DFT results

SrEuNBr (space group P6$_3$mc, hexagonal) by r2SCAN meta-GGA => density 5.89 g/cm^3, decomposition energy (negative if stable) 23 meV atom⁻¹, atomization energy per atom 4.07 eV atom⁻¹
Li$_2$Mg$_4$NiMnO$_8$ (space group C2/m, monoclinic) by r2SCAN+rVV10 => highest magnetic moment on any atom 2.68 μB, spontaneous magnetization 0.42 T, E(lowest non-FM order) − E(FM) 38 meV per magnetic atom
Tl$_2$Au$_4$S$_3$ (space group Pmmn, orthorhombic) by HSE06 hybrid DFT => magnetic moment per atom 0.00 μ_B/atom
LiBe2(BO3)F2 (space group P321) by r2SCAN meta-GGA => formation energy per atom -2.87 eV atom⁻¹
Cr2SbAsO6 (space group P-3) by r2SCAN meta-GGA => highest magnetic moment on any atom 2.34 μB, spontaneous magnetization 0.00 T, E(lowest non-FM order) − E(FM) -95 meV per magnetic atom
KYP$_2$O$_6$ (space group P-31c, trigonal) by r2SCAN meta-GGA => magnetic moment per atom 0.00 μ_B/atom
AcAgO2 (space group R-3m) by r2SCANh => formation energy per atom -2.33 eV atom⁻¹
ordered Rb$_{0.5}$Li$_{0.5}$Si (space group Fd-3m, cubic) by r2SCAN meta-GGA => cell volume per atom 28.7 Å^3/atom
Mn$_5$Si$_2$P (space group I4/mcm, tetragonal) by r2SCAN meta-GGA => formation energy per atom -0.35 eV atom⁻¹
CaAl2Ge2 (space group P-3m1) by DFT (PBE) => cell volume per atom 21.9 Å^3/atom [measured: volume 21.68 Å³/atom (293 K, diffraction)]
BiCuI$_4$ (space group Imma, orthorhombic) by HSE06+D3 => calculated E$_{gap}$ 1.87 eV
hexagonal antiperovskite Ba$_3$SbN by DFT (PBE) => formation energy per atom -0.87 eV atom⁻¹
CNBr$_3$ (space group Pnma, orthorhombic) by HSE06+D3 => formation energy per atom 0.37 eV atom⁻¹
barium diselenide (BaSe$_2$) (space group P6$_3$/mmc, hexagonal) by HSE06+D3 => calculated minimum direct energy gap 2.56 eV, density 4.34 g/cm^3, decomposition energy (negative if stable) 246 meV atom⁻¹ [measured: BaSe2 (ThC2 type, C2/c): density 4.94 g/cm³ (X-ray diffraction)]
Tc5N3 (space group P-6m2) by r2SCAN meta-GGA => density 10.23 g/cm^3, decomposition energy (negative if stable) 110 meV atom⁻¹, atomization energy per atom 5.80 eV atom⁻¹, total DOS at the Fermi energy 0.65 per eV per atom
FeOCl·2H2O (space group P2/c) by r2SCAN+rVV10 => magnetic moment per atom 0.00 μ_B/atom
potassium dihydrogen phosphate (KH$_2$PO$_4$) (space group Cm, monoclinic) by r2SCAN0 => formation energy per atom -1.97 eV atom⁻¹ [measured: KH2PO4 (I-42d): formation enthalpy -1568.3 kJ/mol (298 K)]
Y$_6$UO$_{12}$ (space group R-3, rhombohedral) by r2SCAN meta-GGA => density 5.98 g/cm^3, decomposition energy (negative if stable) -24 meV atom⁻¹, atomization energy per atom 7.22 eV atom⁻¹
Sr$_4$Ni$_2$Cr$_2$O$_{11}$ (space group C2/m, monoclinic) by r2SCAN meta-GGA => calculated minimum direct energy gap 0.19 eV
VHSe$_2$ (space group P6$_3$/mmc, hexagonal), non-spin-polarized by r2SCAN+rVV10 => cell volume per atom 15.1 Å^3/atom
TiVBe4 (space group P-3m1) by r2SCAN meta-GGA => formation energy per atom -0.24 eV atom⁻¹
KBaRuH7 (space group P-421m) by the learned potential PET-MAD, at its own relaxed structure and not DFT's => volume after relaxation with a machine-learning potential only 13.97 Å^3/atom, formation energy after relaxation with a machine-learned potential only -0.467 eV atom⁻¹, E$_{hull}$ (ML potential only, no DFT relaxation) -31 meV atom⁻¹
YCI (space group C2/m, monoclinic) by DFT (PBE) => density 4.63 g/cm^3, decomposition energy (negative if stable) -23 meV atom⁻¹, atomization energy per atom 5.34 eV atom⁻¹, total DOS at the Fermi energy 0.31 per eV per atom
tungsten tetrachloride (WCl$_4$) (space group P2$_1$/c, monoclinic) by r2SCAN+rVV10 => formation energy per atom -0.99 eV atom⁻¹ [measured: WCl4 (C2/m): formation enthalpy -443.1 kJ/mol, or -0.9185 eV/atom (298 K)]
beryllium carbonate (BeCO$_3$) (space group P2$_1$, monoclinic) by HSE06 hybrid DFT => cell volume per atom 9.2 Å^3/atom
Ga$_2$Al$_2$SeS$_3$ (space group P3m1, trigonal) by r2SCAN+rVV10 => calculated E$_{gap}$ 1.58 eV
Hf$_5$Re$_4$Cu (space group P4/nmm, tetragonal) by r2SCAN meta-GGA => formation energy per atom -0.33 eV atom⁻¹
MgAl$_2$Se$_4$ (space group R-3m, rhombohedral) by HSE06 hybrid DFT => magnetic moment per atom 0.00 μ_B/atom
MnTcBr6 (space group R3) by r2SCAN meta-GGA => formation energy per atom -0.86 eV atom⁻¹
KSbO3 (space group R-3) by r2SCANh => calculated E$_{gap}$ 4.57 eV
Na$_2$FeO$_2$(OH) (space group Cc, monoclinic) by r2SCAN meta-GGA => magnetic moment per atom 0.00 μ_B/atom
Ti$_5$SnS$_4$ (space group P-6m2, hexagonal) by DFT (PBE) => cell volume per atom 16.1 Å^3/atom